According to DFT-PBE, GaInPSb (Pmm2, No. 25) has a V/N of 28.1 Å³ per atom. At the DFT-PBEsol level, MgCd4Se5 (I-4m2, No. 119) shows a formation energy of -0.69 eV atom⁻¹. According to DFT (LDA), Nb2O5 (Pmmn, No. 59) (remark: doubtful: it includes the strain energy of another functional's geometry) has a formation energy of -3.03 eV atom⁻¹. When Nb2O5 (phase not stated) is measured, the formation enthalpy is -1900.8 kJ/mol, or -2.8144 eV/atom (298 K). According to DFT-PBE, CaF2 (P4_2/mnm, No. 136) (+3.6% biaxial strain in the (001) plane) has a total (electronic + ionic) dielectric constant of 6.7. When unstrained CaF2 (Fm-3m) is measured, the static permittivity is 6.7. At the MACE-MPA-0 (machine-learned potential) level, HfSi (Fm-3m, No. 225) shows a V/N of 19.0 Å³ per atom. In experiments on HfSi (Pnma), the volume is 16.97 Å³/atom (diffraction). At the DFT (LDA) level, half-Heusler TiNiSi (-3.6% biaxial strain in the (110) plane) (remark: without LO-TO splitting) shows a maximum zone-center phonon frequency (no LO-TO splitting) of 410 cm-1. At the DFT (LDA) level, AuCuSn2 (Imm2, No. 44) shows a V/N of 19.8 Å³ per atom. According to DFT-r2SCAN, cubic NaTaO3 has a formation energy of -2.87 eV atom⁻¹. Experimentally, NaTaO3 (orthorhombic perovskite, Pnma) has a formation enthalpy of -1378 kJ/mol (powder, 298 K, oxide melt solution calorimetry with thermochemical cycle).